When NbP (I41md) is measured, the highest zone-centre phonon is 389.2 cm⁻¹ (non-centrosymmetric body-centred tetragonal (NbAs type), single crystal, 300 K, polarized micro-Raman). We ran SevenNet-0 (machine-learned potential) on NbP (I4_1md) (remark: without LO-TO splitting) and found that its highest Γ-point phonon frequency is 308 cm-1.
When CdZnTe2 (P3m1) (+1.5% uniaxial deformation along [11-20]) is calculated with GGA-PBEsol (remark: without LO-TO splitting), the highest Γ-point phonon frequency is 175 cm-1.
When In3GaSe3S (P3m1) (-3% biaxial strain in the (0001) plane) is calculated with PET-OMat-S+D3(BJ) (machine-learned potential) (remark: without LO-TO splitting), the highest Γ-point phonon frequency is 293 cm-1.
When HfSiC2 (P-4m2) is calculated with SevenNet-l3i5 (machine-learned potential) (remark: doubtful: it relaxed to a cell whose proportions differ from the given one's by over 8%; without LO-TO splitting), the highest Γ-point phonon frequency is 695 cm-1.
When KMgAs (P4/nmm) ((100) plane strained biaxially by +3%) is calculated with PET-OMAD-S (machine-learned potential) (remark: without LO-TO splitting), the highest Γ-point phonon frequency is 284 cm-1.
When ZnIn2S4 (I-4) is calculated with GGA-PBEsol (remark: without LO-TO splitting), the highest Γ-point phonon frequency is 328 cm-1.
When ZrSiC2 (P6_3mc) is calculated with PET-OMAD-S (machine-learned potential) (remark: without LO-TO splitting), the highest Γ-point phonon frequency is 813 cm-1.
Experiment gives CsI (Pm-3m) a highest zone-centre phonon of 63.7 cm⁻¹ (give or take 1.7). We ran r2SCAN meta-GGA on CsCl-type CsI (Pm-3m) (remark: without LO-TO splitting) and found that its highest Γ-point phonon frequency is 58 cm-1.
We ran PET-OMat-S (machine-learned potential) on Si6GeSn5 (Cm) (remark: without LO-TO splitting) and found that its highest Γ-point phonon frequency is 447 cm-1.
When KLaTi2O6 (Fm-3m) is calculated with MACE-MPA-0 (machine-learned potential) (remark: without LO-TO splitting), the highest Γ-point phonon frequency is 826 cm-1.
When Ga3PAs2 (Imm2) is calculated with GGA-PBEsol (remark: without LO-TO splitting), the highest Γ-point phonon frequency is 354 cm-1.
When Ba2AgSb (Fm-3m) ((110) plane strained biaxially by -0.5%) is calculated with MACE-MPA-0 (machine-learned potential) (remark: without LO-TO splitting), the highest Γ-point phonon frequency is 93 cm-1.
In experiments on HgSe (F-43m), the highest zone-centre phonon is 133 cm⁻¹ (90 K, Raman scattering). We ran GGA-PBE on HgSe (P3221) (remark: without LO-TO splitting) and found that its highest Γ-point phonon frequency is 220 cm-1.
We ran Stillinger-Weber (force field) on HgCdSeTe (R3m) (remark: without LO-TO splitting) and found that its highest Γ-point phonon frequency is 240 cm-1.
We ran GGA-PBEsol on HfNiGe (F-43m) ((001) plane strained biaxially by -2%) (remark: without LO-TO splitting) and found that its highest Γ-point phonon frequency is 262 cm-1.
We ran GGA-PBE on BaCdBiF (P4/nmm) (-1% uniaxial strain along [001]) (remark: without LO-TO splitting) and found that its highest Γ-point phonon frequency is 197 cm-1.
When NiCuAl2 (P-6m2) is calculated with GGA-PBE (remark: without LO-TO splitting), the highest Γ-point phonon frequency is 336 cm-1.
Experiment gives AlN (F-43m) a highest zone-centre phonon of 646 cm⁻¹ (film, infrared spectroscopic ellipsometry). When wurtzite AlN (under uniaxial strain of +2% in the [0001] direction, other dimensions fixed) is calculated with GGA-PBEsol (remark: without LO-TO splitting), the highest Γ-point phonon frequency is 696 cm-1.
When Zn2SeTe (R3m) (+0.5% biaxial strain in the (0001) plane) is calculated with GGA-PBEsol (remark: without LO-TO splitting), the highest Γ-point phonon frequency is 212 cm-1.
As measured, KI (Fm-3m) has a highest zone-centre phonon of 101 cm⁻¹ (film, far-infrared transmission). When KI (Pm-3m) is calculated with DFT-LDA (remark: without LO-TO splitting), the highest Γ-point phonon frequency is 88 cm-1.
When a two-dimensional structure of WS2 is calculated with GGA-PBE (remark: without LO-TO splitting), the highest Γ-point phonon frequency is 424 cm-1.
In the lab, unstrained Si3N4 (P63/m) shows a highest zone-centre phonon of 1047 cm⁻¹ (Raman). We ran GGA-PBEsol on β-Si3N4 (P6_3/m) ((0001) plane strained biaxially by +1.2%) (remark: without LO-TO splitting) and found that its highest Γ-point phonon frequency is 1019 cm-1.
Measurements on BeSe (F-43m) find a highest zone-centre phonon of 501 cm⁻¹ (film, Raman scattering). When wurtzite BeSe (P63mc) is calculated with GGA-PBEsol (remark: without LO-TO splitting), the highest Γ-point phonon frequency is 563 cm-1.
We ran r²SCAN+SOC on L12 La3In (Pm-3m) (remark: without LO-TO splitting) and found that its highest Γ-point phonon frequency is 98 cm-1.